Calculations on H2NiO2 in P-3m1 with LDA yield a maximum atom-resolved spin moment of 1.556 μ_B. Measurements on it find an ordered moment of 2 μB (beta, brucite type, powder, for Ni, neutron diffraction).
Calculations on a nanosheet of trigonal HfSeTe in #156 (3-layer-thick film) with rev-vdW-DF2 yield a D(E) averaged from about 0.2 eV below to about 0.2 eV above EF of 0.150 states/eV per atom.
With r²SCAN, we obtain for a (110)-cut slab of SiO2 (with a thickness of about 11 Å) a valence band maximum below the vacuum level of 8.51 eV.
Calculations on monoclinic Fe2Ni3 in #12 with EAM (force field) (remark: without LO-TO splitting) yield an ω_max(Γ) of 420 cm-1.
Calculations on a sheet of Sb2STe2 in R3m (3 layers) with MACE-MPA-0+D3(BJ) (machine-learned potential) yield a cleaving energy of 0.53 J/m².
With LDA, we obtain for a (110) slab of cubic AlN in #216 (9.3 Å slab) a valence band maximum below the vacuum level of 5.95 eV. Measurements on AlN (P63mc) find an ionisation energy of 9.5 eV (air-exposed epitaxial film, unchanged after sputter and anneal, synchrotron ARUPS).
Calculations on a (110) slab of zinc-blende SiGe in #216 (slab thickness 3.9 Å, H-passivated) with GGA-PBEsol yield a conduction band minimum below the vacuum level of 2.87 eV.
Calculations on the (100) surface of CaMnBi2 in P4/nmm (4.5 Å film) with r²SCAN (remark: not the ground state) yield a theoretical electronic band gap of 0.00 eV. In the lab, bulk CaMnBi2 (P4/nmm) shows a band gap of 0 eV (a metal, no gap).
Calculations on the (11-20) surface of ZrTiGe2 in R-3m (3.8 Å film) with GGA-PBE yield an average nearest-neighbor distance ⟨dNN⟩ of 2.543 Å, a film thickness (nucleus to nucleus) of 2.361 Å and a shortest nearest-neighbor distance of 2.511 Å.
With r²SCAN, we obtain for a (100) slab of tetragonal Sc3GaN4 in #139 (6.7 Å slab) a conduction band minimum below the vacuum level of 2.57 eV.
With LAK, we obtain for a (100) slab of monoclinic GeSiO4 in #4 (4.4 Å slab) a valence band maximum below the vacuum level of 8.77 eV.
With GGA-PBE, we obtain for a (11-20) slab of rhombohedral GaAl3PAs3 in #160 (6.0 Å slab) a surface energy γ of 0.75 J/m².